DFT-HSE06 gives rhombohedral ordered CsI2.5Cl0.5 (R-3m, #166) a hole mass (harmonic mean over directions) of 2.038 m_e, a highest zone-centre vibration of the computed cell of 153.2 cm⁻¹ and an energy of mixing from CsCl3 and CsI3 in the R-3m structure of 60.68 meV/atom.
PET-MAD-S 1.6 (machine-learned potential) gives monoclinic KRbIn2As2O (Cm, #8) (under +1.5% shear between [010] and [100]) a lowest optical phonon at the zone centre (negative if imaginary) of 68.21 cm⁻¹.
DFT-HSE06 gives orthorhombic Zr2VN3 (Amm2, #38) a density of states within about 0.2 eV of the Fermi level of 0.316 states/eV per atom.
DFT-PBEsol predicts that rhombohedral CsGeI3 (R3m, #160) has a calculated smallest direct gap of 0.400 eV. Experiment gives it a band gap of 1.6 eV.
SOGGA predicts that tetragonal BaPtAl6 (P4/mmm, #123) has a formation energy of -0.4 eV per atom.
DFT-HSE06 gives rhombohedral CdSnSSe (R-3m, #166) a calculated smallest direct gap of 1.011 eV and a hole mass (harmonic mean over directions) of 0.416 m_e.
MACE-MPA-0 (machine-learned potential) gives orthorhombic LuWO4 (Cmmm, #65) (remark: without LO-TO splitting) a highest zone-center phonon of 761 cm⁻¹.
DFT-r2SCAN gives cubic Co2Ge (Fm-3m, #225) (remark: doubtful) a spin polarisation near the Fermi level of -72.37 % and a largest spin moment on one atom of 0.744 μB.
SevenNet-0 (machine-learned potential) gives rhombohedral Mg2Cd5Se2Te5 (R3m, #160) a volume of 34 Å³ per atom.
DFT-PBEsol gives Mn5NiSn2N2 (I4/mmm) (remark: doubtful) a Poisson's ratio (Hill average) of 0.231, a longitudinal speed of sound in a polycrystal of 5.488 km/s, a transverse speed of sound in a polycrystal of 3.245 km/s and an elastic Debye temperature of 474.7 K.
DFT (LDA) gives RbTlHfF6 (P312) an electron effective mass of 1.23 electron masses.
DFT-HSE06 gives trigonal ordered LiTaSe0.5S1.5 (P3m1, #156) (uniaxial strain ε = +0.75% along [1-100]) a calculated band gap of 1.1 eV.
MN12-SX gives rhombohedral TeO3 (R-3c, #167) (under biaxial strain of +1.2% in the (0001) plane) a calculated band gap of 3.2 eV. In the lab, unstrained TeO3 (VF3-type rhombohedral (phase I, beta-TeO3), R-3c) shows a band gap of 3.25 eV (powder).
DFT-PBEsol gives cubic Co2FeAl (Fm-3m, #225) (under biaxial strain of -1% in the (001) plane) (remark: without LO-TO splitting) a highest zone-center phonon of 367 cm⁻¹.
r2SCAN+D3(BJ) predicts that trigonal Hf2TiSe3Te3 (P3m1, #156) (uniaxial strain ε = +3% along [11-20]) has a lattice constant a of 3.801 Å, a lattice constant c of 19.34 Å, a density of 6.911 g/cm³, a mean distance to the nearest neighbour of 2.716 Å, a shortest distance from Se to its first shell of neighbours of 2.646 Å and a longest distance from Se to its first shell of neighbours of 2.696 Å.
HISS gives trigonal Si3C (P3m1, #156) (pressure: 20 GPa) a calculated band gap of 0.0 eV.
DFT-PBEsol predicts that hexagonal Hf4C2SbP (P-6m2, #187) has a density of states within about 0.2 eV of the Fermi level of 0.433 states/eV per atom, a shear modulus (Hill average) of 92.60 GPa, a Young's modulus (Hill average) of 235.2 GPa, an elastic constant C11 of 254.0 GPa, an elastic constant C12 of 122.2 GPa and an elastic constant C13 of 118.0 GPa.
PBEsol+SOC predicts that cubic FeIrRhGe (F-43m, #216) has a magnetic moment of 0.9 μB per atom.
DFT-r2SCAN predicts that cristobalite-type PNO (I2_12_12_1, #24) (uniaxial strain ε = -0.8% along [100]) has a volume of 12 Å³ per atom.
PET-OMAD-S (machine-learned potential) predicts that tetragonal Ir2CuAl (P4/mmm, #123) has a bulk modulus of 232 GPa.
DFT-r2SCAN gives Na2CdSe2 (P3m1) a density of 4.201 g/cm³, a mean distance to the nearest neighbour of 2.774 Å, a lattice constant a of 4.527 Å, a lattice constant c of 7.044 Å and a mean distance from the Se site to its 7 nearest neighbours of 2.916 Å.
PET-OMat-S (machine-learned potential) predicts that cubic Ta2MnRu (Fm-3m, #225) has a shear modulus (Hill average) of 77.73 GPa, a Young's modulus (Hill average) of 210.5 GPa, an elastic constant C11 of 347.3 GPa, an elastic constant C12 of 187.1 GPa, an elastic constant C44 of 76.17 GPa and a Poisson's ratio (Hill average) of 0.354.
DFT (LDA) predicts that rhombohedral LaGaIn2O6 (R-3, #148) has a volume of 14 Å³ per atom.
SevenNet-l3i5 (machine-learned potential) gives rhombohedral Au5Pd (R32, #155) a volume of 18 Å³ per atom.